Computed values

NbBiO$_{4}$ (Cmc2$_{1}$, No. 36)
functional: WC
volume: 13.7 Å³/atom
expt.: NbBiO4 (P-1): volume = 13.55 Å³/atom (diffraction)

CdAt$_{2}$ (I$\bar{4}$2d, No. 122)
functional: HSE
volume: 48.9 Å³/atom

Mo$_{2}$BC$_{2}$ (Imm2, No. 44)
functional: GGA-PBEsol
formation energy: 0.17 eV/atom

CoMnSi (P6$_{3}$/mmc, No. 194)
functional: HSE
density of states within about 0.4 eV of the Fermi level: 0.230 states/eV per atom
spin polarisation near the Fermi level: 2.32 %
largest spin moment on one atom: 3.652 μB
expt.: CoMnSi (TiNiSi type, Pnma): ordered moment = 3 μB (for Mn, approximate)

AuLa$_{2}$LiO$_{2}$TeS (Pm, No. 6), 2 + 2 superlattice
functional: GGA-PBEsol
mean distance from Te to its 4 nearest neighbours: 2.770 Å
mean distance from S to its 4 nearest neighbours: 2.557 Å

ordered Hf$_{0.5}$Zr$_{0.5}$NiCuAl (P3m1, No. 156), 1 + 1 superlattice
functional: r²SCAN+rVV10
density of states within about 0.4 eV of the Fermi level: 0.453 states/eV per atom

AlWTa$_{2}$ (P4/mmm, No. 123)
functional: r²SCAN
formation energy: -0.15 eV/atom

PNBrCl (Cm), 1 + 1 superlattice
functional: HSE06+D3
calculated band gap: 5.27 eV

Sn$_{2}$Mo$_{3}$V$_{3}$ (R$\bar{3}$, No. 148), 2 + 2 superlattice
functional: HSE
remark: doubtful: it includes the strain energy of another functional's geometry
formation energy: -0.11 eV/atom

Ni3Sn (P63/mmc)
functional: GGA-PBEsol
volume: 12.4 Å³/atom
expt.: volume = 12.89 Å³/atom (diffraction)

La$_{2}$TeSO$_{2}$ (Aem2, No. 39), 2 + 2 superlattice
functional: SevenNet-l3i5 (machine-learned potential)
shear modulus (Hill average): 28.31 GPa
Young's modulus (Hill average): 74.66 GPa
highest zone-centre vibration of the computed cell: 450.4 cm⁻¹
Poisson's ratio (Hill average): 0.319
longitudinal speed of sound in a polycrystal: 4.243 km/s
transverse speed of sound in a polycrystal: 2.188 km/s

NbVFe (Pmmn), 2 + 2 superlattice
functional: PBEsol+DMFT
largest lasting moment of a d shell in the paramagnet: 0.239 μB
largest instantaneous moment of a d shell: 1.858 μB
mass enhancement of the quasiparticles: 1.309